Simulation summary

r²SCAN+D3(BJ) run on Ca6GaN5 (calcium gallium nitride) (No. 193) finished: bulk modulus = 81 GPa
WC run on rock-salt hafnium monocarbide finished: bulk modulus = 256 GPa; vs experiment: bulk modulus = 242 GPa (room-temperature experiment of Brown et al. 1966)
PET-OMAD-S (machine-learned potential) run on Al3P2As (P3m1) finished: bulk modulus = 78 GPa
GGA-PBE run on 2H-germanium finished: bulk modulus = 60 GPa; vs experiment: Ge (diamond, Fd-3m): bulk modulus = 75 GPa (300 K)
GGA-PBE run on FeSi-type ruthenium monosilicide (No. 198) finished: bulk modulus = 208 GPa
PET-OMat-S (machine-learned potential) run on HfWN2 (hafnium tungsten nitride) (No. 156) finished: bulk modulus = 207 GPa
MACE-MPA-0 (machine-learned potential) run on MnFe2CoPd8 intermetallic (No. 25) finished: bulk modulus = 163 GPa
MACE-MPA-0 (machine-learned potential) run on PdAuSn6Bi2 intermetallic (No. 5) finished: bulk modulus = 48 GPa
SevenNet-0 (machine-learned potential) run on Cs2FBr (No. 127) finished: bulk modulus = 14 GPa
GGA-PBEsol run on CdMgO2 (cadmium magnesium oxide) (No. 166) finished: bulk modulus = 148 GPa
SevenNet-l3i5 (machine-learned potential) run on HfNbTi2O8 (Cm) finished: bulk modulus = 168 GPa
GGA-PBEsol run on NbTeF2 (P4/mmm) finished: bulk modulus = 92 GPa
GFN1-xTB (tight binding) run on GaB3P4 (Amm2), Ima2 order finished: bulk modulus = 120 GPa
Stillinger-Weber (force field) run on Zn3SeTe2 (No. 44) finished: bulk modulus = 69 GPa
MACE-MPA-0 (machine-learned potential) run on Eu3CoO4 (europium cobalt oxide) (No. 221) finished: bulk modulus = 98 GPa
MACE-MPA-0 (machine-learned potential) run on Zn2HgSeTe2 (I-4m2) finished: bulk modulus = 43 GPa
PET-OMAD-S (machine-learned potential) run on Ga4SbP3 (No. 215) finished: bulk modulus = 69 GPa
rVV10 run on MgGe2Br6 (No. 164) finished: bulk modulus = 21 GPa
r²SCAN run on zinc-blende AlP (F-43m) finished: bulk modulus = 91 GPa; vs experiment: bulk modulus = 95 GPa
PET-MAD-S 1.6 (machine-learned potential) run on Ca4GaSb (calcium gallium antimonide) (No. 166) finished: bulk modulus = 32 GPa
PET-OMAD-S (machine-learned potential) run on chalcopyrite copper aluminum telluride finished: bulk modulus = 56 GPa
PET-OMat-S (machine-learned potential) run on Ni4Cu5Sn3 intermetallic (No. 156) finished: bulk modulus = 136 GPa
PET-OMat-S (machine-learned potential) run on Co2PtNiSi4 (cobalt platinum nickel silicide) (No. 6) finished: bulk modulus = 179 GPa
PET-OMat-S (machine-learned potential) run on CdHgSe2 (cadmium mercury selenide) (No. 115) finished: bulk modulus = 42 GPa